ordered Ba0.75Ca0.25F2 (space group I4/mmm), neutral Vac_Ba defect (site 1 of 2), calculated in a cell of 24 atoms by HSE06 => calculated largest gap near EF 8.145 eV, calculated E_LUMO − E_HOMO 0.000 eV, net spin magnetisation per cell 2 μ_B, maximum atom-resolved spin moment 0.181 μ_B
rubidium chloride (RbCl) (space group R3m) by HSE06 => calculated largest gap near EF 6.104 eV, calculated E_LUMO − E_HOMO 6.104 eV; vs lab value: RbCl (NaCl type, Fm-3m): band gap = 8.2 eV
TiRuO3 (space group P2_1/m), Cd_Ti defect, sublattice concentration 1/8 by HSE06 (remark: doubtful: the run may have ended in a false, metastable or unconverged electronic or spin state) => calculated largest gap near EF 1.235 eV, calculated E_LUMO − E_HOMO 0.458 eV, net spin magnetisation per cell 0.000 μ_B, maximum atom-resolved spin moment 0.810 μ_B
ordered Mg0.2Cd0.8S (space group I-4m2), Se_S defect (site 2 of 3), sublattice concentration 1/15 by r²SCAN => calculated largest gap near EF 1.823 eV, calculated E_LUMO − E_HOMO 1.823 eV
brownmillerite-type dicalcium aluminate, Ge_Al defect (4-fold site), sublattice concentration 1/8 by HSE06 => calculated largest gap near EF 1.762 eV, calculated E_LUMO − E_HOMO 1.701 eV, net spin magnetisation per cell 1 μ_B, maximum atom-resolved spin moment 0.165 μ_B
ordered Ga0.125Al0.875N (space group Amm2), neutral Vac_N defect (site 1 of 6), calculated in a cell of 48 atoms by DD-r2SCANH (remark: doubtful) => calculated largest gap near EF 2.318 eV
LiLa2RuO6 (space group P2_1/c), neutral O_i defect, calculated in a cell of 40 atoms by vdW-DF2 (remark: not the ground state) => calculated largest gap near EF 0.420 eV, calculated E_LUMO − E_HOMO 0.420 eV
monoclinic Ba2BiTaO6, vanadium incorporated on the Bi sublattice, sublattice concentration 1/4 by HSE06 => calculated largest gap near EF 2.717 eV, calculated E_LUMO − E_HOMO 2.717 eV, net spin magnetisation per cell 2 μ_B, maximum atom-resolved spin moment 1.637 μ_B; vs lab value: Ba2BiTaO6 (R-3): band gap = 3.2 eV (film, 40 nm, optical absorption)